Formula, Symmetry, System, expt., Functional, Result
SnSiO4, I-4m2, -, -, DFT-PBEsol, Voigt–Reuss–Hill shear modulus 72.04 GPa; Hill-averaged Young's modulus 191.7 GPa; stiffness matrix element C11 300.8 GPa; stiffness matrix element C12 115.7 GPa; stiffness matrix element C13 144.8 GPa
orthorhombic RuCoNi2Al4, "Pmmm, No. 47", -, -, PET-OMat-S (machine-learned potential), Voigt–Reuss–Hill shear modulus 95.03 GPa; Hill-averaged Young's modulus 240.4 GPa
cubic RbF, "Fm-3m, No. 225", lattice parameters set to CsF values, "unstrained RbF (NaCl structure, Fm-3m): Young's modulus = 33.35 GPa (polycrystal, 298 K, Voigt-Reuss-Hill average of single-crystal constants, from single-crystal elastic constants); unstrained RbF (rocksalt, Fm-3m): shear modulus = 13 GPa", DFT-PBE, Voigt–Reuss–Hill shear modulus 6.80 GPa; Hill-averaged Young's modulus 16.11 GPa; stiffness matrix element C11 12.94 GPa; stiffness matrix element C12 6.30 GPa; stiffness matrix element C44 10.95 GPa
diamond-cubic Ge, Fd-3m, -, "shear modulus = 55.3 GPa, Young's modulus = 136 GPa (diamond, isotropic polycrystal average), C11 = 129 GPa (cubic, single crystal, 298 K), C12 = 48.3 GPa (diamond, 300 K), C44 = 67 GPa (cubic, single crystal, 298 K, adiabatic), Poisson's ratio = 0.27 (298 K)", GFN1-xTB (tight binding), Voigt–Reuss–Hill shear modulus 32.40 GPa; Hill-averaged Young's modulus 84.09 GPa; stiffness matrix element C11 103.5 GPa; stiffness matrix element C12 52.16 GPa; stiffness matrix element C44 37.85 GPa; ν (Hill average) 0.298
tetragonal TaNbV2O10, "P4, No. 75", -, -, DFT-PBEsol, Voigt–Reuss–Hill shear modulus 50.23 GPa; Hill-averaged Young's modulus 119.2 GPa; stiffness matrix element C11 162.4 GPa; stiffness matrix element C12 -10.73 GPa; stiffness matrix element C13 32.26 GPa
trigonal Hg4SSeTe2, "P3m1, No. 156", -, -, MACE-MPA-0 (machine-learned potential), Voigt–Reuss–Hill shear modulus 13.42 GPa; Hill-averaged Young's modulus 35.97 GPa; stiffness matrix element C11 57.96 GPa; stiffness matrix element C12 32.49 GPa; stiffness matrix element C13 23.91 GPa; stiffness matrix element C33 61.73 GPa
NbZn2, Fd-3m, -, -, SevenNet-l3i5 (machine-learned potential), Voigt–Reuss–Hill shear modulus 56.35 GPa; Hill-averaged Young's modulus 149.9 GPa; stiffness matrix element C11 233.8 GPa; stiffness matrix element C12 103.8 GPa; stiffness matrix element C44 51.23 GPa; ν (Hill average) 0.330
monoclinic ScCu3In2O6, "C2/m, No. 12", -, -, SevenNet-l3i5 (machine-learned potential), Voigt–Reuss–Hill shear modulus 35.89 GPa; Hill-averaged Young's modulus 98.07 GPa; ν (Hill average) 0.366; longitudinal wave velocity of the polycrystalline aggregate 5.498 km s⁻¹; transverse elastic wave velocity in the polycrystal 2.526 km s⁻¹; Debye temperature from elastic wave velocities 353.2 K
cubic Mo3ZnN, "Pm-3m, No. 221", -, -, PET-OMat-S (machine-learned potential), Voigt–Reuss–Hill shear modulus 105.9 GPa; Hill-averaged Young's modulus 276.6 GPa; stiffness matrix element C11 460.4 GPa; stiffness matrix element C12 126.6 GPa; stiffness matrix element C44 77.38 GPa; ν (Hill average) 0.306
monoclinic Co4TiZrSi4, "C2/m, No. 12", -, -, PET-OMat-S (machine-learned potential), Voigt–Reuss–Hill shear modulus 86.03 GPa; Hill-averaged Young's modulus 221.4 GPa; ν (Hill average) 0.287; longitudinal wave velocity of the polycrystalline aggregate 6.859 km s⁻¹; transverse elastic wave velocity in the polycrystal 3.748 km s⁻¹; Debye temperature from elastic wave velocities 526.4 K
trigonal Li2AgHF2, "P-3m1, No. 164", -, -, PET-MAD-S 1.6 (machine-learned potential), Voigt–Reuss–Hill shear modulus 20.31 GPa; Hill-averaged Young's modulus 54.48 GPa; stiffness matrix element C11 102.7 GPa; stiffness matrix element C12 32.54 GPa; stiffness matrix element C13 25.34 GPa; stiffness matrix element C33 146.5 GPa
rhombohedral perovskite CsGeBr3, -, -, -, DFT-PBEsol, Voigt–Reuss–Hill shear modulus 11.10 GPa; Hill-averaged Young's modulus 26.77 GPa; stiffness matrix element C11 33.95 GPa; stiffness matrix element C12 8.81 GPa; stiffness matrix element C13 8.10 GPa
orthorhombic RbYOTe, "Pmm2, No. 25", -, -, DFT-PBEsol, Voigt–Reuss–Hill shear modulus 9.30 GPa; Hill-averaged Young's modulus 25.21 GPa
cubic GeTe, Fm-3m, -, "GeTe (R3m): shear modulus = 23.4 GPa (ultrasonic pulse-echo time of flight), Poisson's ratio = 0.27 (resonant ultrasound spectroscopy at room temperature); GeTe (rhombohedral, R3m): Young's modulus = 58.5 GPa (ceramic, 300 K, derived from ultrasonic sound velocities)", DFT-PBEsol, Voigt–Reuss–Hill shear modulus 45.78 GPa; Hill-averaged Young's modulus 108.2 GPa; stiffness matrix element C11 174.1 GPa; stiffness matrix element C12 -2.25 GPa; stiffness matrix element C44 28.57 GPa; ν (Hill average) 0.181
wurtzite AlN, P63mc, -, "shear modulus = 127 GPa (ceramic, hot pressed, 1% porosity), Young's modulus = 350 GPa (hexagonal, ceramic), C11 = 410.5 GPa (single crystal, ultrasonic pulse-echo), C12 = 140 GPa (wurtzite, 300 K), C13 = 101 GPa (wurtzite)", rSCAN, Voigt–Reuss–Hill shear modulus 134.8 GPa; Hill-averaged Young's modulus 334.2 GPa; stiffness matrix element C11 415.0 GPa; stiffness matrix element C12 140.9 GPa; stiffness matrix element C13 106.9 GPa
orthorhombic In4PAs2Sb, "Amm2, No. 38", -, -, PET-OMat-S+D3(BJ) (machine-learned potential), Voigt–Reuss–Hill shear modulus 23.94 GPa; Hill-averaged Young's modulus 62.16 GPa; highest Γ-point phonon frequency of the simulation cell 293.3 cm⁻¹; ΔE relative to the Pmm2 configuration 10.89 meV/atom